Simulation summary

Zr5NiPb3 (#193) / a learned potential, quasi-harmonic to first order, on a structure that the potential relaxed and DFT didn't / MLIP-predicted CLTE at T = 300 K, averaged over the three axes 10.4 ppm/K / MLIP-predicted mean CLTE, 300 K to 1000 K 10.7 ppm/K / mean Grüneisen constant at 300 K using a machine-learned force field 1.88 / MLIP-predicted isochoric thermal pressure coefficient at 300 K 3.55 MPa/K / αa(300 K) from a machine-learned interatomic potential 6.7 ppm/K / coefficient of thermal expansion in the b direction at 300 K calculated with a machine learning interatomic potential 6.7 ppm/K
TlBi3O4Br2 (#38) / r²SCAN / D_calc 8.21 g/cm3 / energy relative to competing phases 7 meV per atom / atomisation energy per atom 3.52 eV atom⁻¹
Ba3N4 (Immm) / r2SCAN+rVV10 / optical transmission window width above the lowest-energy plasmon 0.00 eV / bandwidth of hyperbolic dispersion 0.22 eV / CIELAB chroma 25 / CIE L* 56 / CIELAB red–green component -3 / CIE b* 25
tritin octafluoride (Sn3F8) (#12) / r²SCAN / calculated Kane energy EP of the lowest direct interband transition 0.00 eV
CaBeC (P21/c) / r2SCAN+rVV10 / net magnetic moment μ 0.00 Bohr magnetons per atom
KAsH2 (Cm) / r2SCAN+rVV10 / net magnetic moment μ 0.00 Bohr magnetons per atom
potassium azide (KN3) (#12) / HSE / calculated VBM–CBM gap 5.46 eV
hexagonal BaVSe3 / r²SCAN / volume per atom 25.4 Å³ per atom; vs observed: volume = 24.87 Å³/atom (diffraction)
Na2PdTeSe (Cmc21) / r²SCAN / calculated VBM–CBM gap 0.80 eV
K2TeOF4 (#63) / r²SCAN / maximum zone-center phonon frequency without the nonanalytic correction 857 1/cm
ordered Zr0.25Ti0.75Fe2Si (#221) / r²SCAN / net magnetic moment μ 0.00 Bohr magnetons per atom
TaNiB2 (Pnma) / r²SCAN / D_calc 11.46 g/cm3 / energy relative to competing phases -49 meV per atom / atomisation energy per atom 6.92 eV atom⁻¹ / DOS at the Fermi level 0.21 per eV per atom; vs observed: TaNiB2 (phase not stated): density = 10.1 g/cm³